[rev-vdW-DF2] AlI2Br (C2/m): cell volume per atom = 40.5 A^3/atom
[DFT-r2SCAN] CdPb4S4Se (#160), +1.5% uniaxial deformation along [11-20]: cell volume per atom = 26.0 A^3/atom
[SevenNet-0 (machine-learned potential)] ordered Ru2Si0.5Ge0.5 (#31): cell volume per atom = 13.8 A^3/atom
[DFT-PBEsol] CsRbCd2SbAs (P4mm): cell volume per atom = 32.0 A^3/atom
[vdW-DF2] NbBi6O12 (R-3): cell volume per atom = 16.5 A^3/atom
[DFT-PBEsol] Rb2K2AgAuP2 (#6), under biaxial strain of -1.5% in the (010) plane: cell volume per atom = 28.3 A^3/atom
[PET-MAD-S 1.6 (machine-learned potential)] Na5H4F (#166), under biaxial strain of -0.5% in the (0001) plane: cell volume per atom = 13.1 A^3/atom
[rVV10] Xe (#194): cell volume per atom = 54.4 A^3/atom
[EAM (force field)] Ta7Pt6 (R-3m): cell volume per atom = 17.3 A^3/atom
[DFT-r2SCAN] MnPt3 (#123), under biaxial strain of +2.4% in the (001) plane: cell volume per atom = 15.2 A^3/atom; vs measured: unstrained MnPt3 (Pm-3m): volume 14.83 Å³/atom (diffraction)
[PET-OMat-S (machine-learned potential)] GaIn4AsBi4 (R3m): cell volume per atom = 37.0 A^3/atom
[vdW-DF2] CoTeBr (#11): cell volume per atom = 25.4 A^3/atom
[DFT-r2SCAN] M-type LuTaO4 (C2/c), +2% biaxial strain in the (100) plane: cell volume per atom = 12.2 A^3/atom; vs measured: unstrained LuTaO4 (P2/c): volume 11.92 Å³/atom (diffraction)
[HSE06+D3] C10H6Cl2N2S2 (P-1), at 2 GPa: cell volume per atom = 11.4 A^3/atom; vs measured: C10H6Cl2N2S2 (P-1) at ambient pressure: volume 12.72 Å³/atom (153 K, diffraction)
[DFT-PBEsol] ordered Ta0.25Nb0.75N (#11), 6 GPa (remark: doubtful: the cells may differ in a second way, such as a distortion that only some of them made, so their differences needn't come from the stated change): cell volume per atom = 10.3 A^3/atom
[PBEsol+D3] CdGeAs2 (#115): cell volume per atom = 24.5 A^3/atom
[DFT-r2SCAN] SrIr2P2 (I4/mmm), +1.5% uniaxial strain along [110]: cell volume per atom = 18.8 A^3/atom
[DFT-r2SCAN] In5N4P (#160): cell volume per atom = 17.4 A^3/atom
[PBEsol+SOC] AuSbAs (#198): cell volume per atom = 22.1 A^3/atom
[SevenNet-0 (machine-learned potential)] NbW2Mo8 (C2/m), -0.8% biaxial strain in the (010) plane: cell volume per atom = 16.1 A^3/atom
[HISS] Ni4Pd3In3 (P2/m): cell volume per atom = 15.7 A^3/atom
[PET-OMat-S (machine-learned potential)] NiRhPdGa (#216), under biaxial strain of -1% in the (001) plane: cell volume per atom = 13.5 A^3/atom
[PET-OMat-S (machine-learned potential)] MgCo2BiO6 (R3), at 8 GPa: cell volume per atom = 9.9 A^3/atom
[DFT-r2SCAN] ordered Cd0.75Hg0.25Se (#25): cell volume per atom = 29.1 A^3/atom
[DFT-r2SCAN] Ir2Cu5 (R-3m): cell volume per atom = 12.6 A^3/atom
[MACE-MPA-0 (machine-learned potential)] NbV5 (#164): cell volume per atom = 14.2 A^3/atom
[DFT-HSE06] MgZrNi4 (#216): cell volume per atom = 13.1 A^3/atom
[DFT-HSE06] Ta7Pd6 (#166): cell volume per atom = 16.4 A^3/atom
[MACE-MPA-0 (machine-learned potential)] CaCu2O3 (#59), under biaxial strain of +1% in the (001) plane: cell volume per atom = 12.9 A^3/atom
[MN15] thortveitite-type Mn2V2O7, under biaxial strain of -0.8% in the (001) plane: cell volume per atom = 12.6 A^3/atom; vs measured: unstrained Mn2V2O7 (C2/m): volume 12.85 Å³/atom (diffraction)
[DFT-r2SCAN] BaNbS3 (#221), under biaxial strain of +0.5% in the (001) plane: cell volume per atom = 23.3 A^3/atom
[DFT-r2SCAN] ZnTe (#62), 0.5 GPa: cell volume per atom = 29.8 A^3/atom; vs measured: ZnTe (F-43m) at ambient pressure: volume 28.08 Å³/atom (diffraction)